Formula  Space group  System  Method  Volume per atom [Å³ per atom]  observed
CaSiN2  I-42d  -  PET-OMat-S+D3(BJ) (machine-learned potential)  11.9  CaSiN2 (Pbca): volume = 12.11 Å³/atom (150 K, diffraction)
TlK2CsF4  Cm  -  GGA-PBEsol  21.9  -
Ta2AlC MAX phase  P63/mmc  -2% biaxial strain in the (11-20) plane  GGA-PBEsol  13.8  -
InNaCs2H6  Fm-3m  -  r²SCAN+D3(BJ)  16.9  -
AlGa3As2Sb2  Pmm2  -  GGA-PBEsol  25.7  -
Pt2HfCa  P4/mmm  -  HSE  20.2  -
Hf2N  Pnnm  -  GGA-PBEsol  15.0  -
CsTe  Pbam  -  DFT-LDA  40.0  -
Ni2In-type CaH2  -  started as Cmcm  r²SCAN  11.1  CaH2 (Pnma): volume = 11.98 Å³/atom (diffraction)
WVNbTi  F-43m  at 4.5 GPa  HSE  15.4  -
GaAgScLi  I-4m2  -  HSE  16.6  -
Ni2Co4Li3Ge3  Imm2  -  r²SCAN  10.7  -
MgHg2ZnS4  I-42m  -  r²SCAN  23.4  -
TiPd7  I4/mmm  -  vdW-DF2  16.7  -
Zn2GaAl3O8  R-3m  +2.4% biaxial strain in the (0001) plane  PET-MAD-S 1.6 (machine-learned potential)  10.0  -
Sn2InAg  P4/mmm  -  HSE  24.7  -
Sn3SeS5  R3  -2.25% uniaxial strain along [11-20]  rVV10  24.0  -
HfTi2ZrO8  Cmmm  -  GGA-PBEsol  11.4  -
SnGe4C  I-4m2  +1.5% biaxial strain in the (001) plane  GGA-PBEsol  20.7  -
GaAu  Pnma  -  GGA-PBEsol  17.4  volume = 17.14 Å³/atom (diffraction)
CaRu2SiGe  I4mm  -  LAK  17.9  -
NaO  C2/m  -  HSE  13.7  NaO (P-62m): volume = 12.40 Å³/atom (diffraction)
Mg2SeTe  R3m  -  GGA-PBEsol  29.6  -
Al2GaAs2Sb  I-4m2  at 1.5 GPa  r²SCAN  24.4  -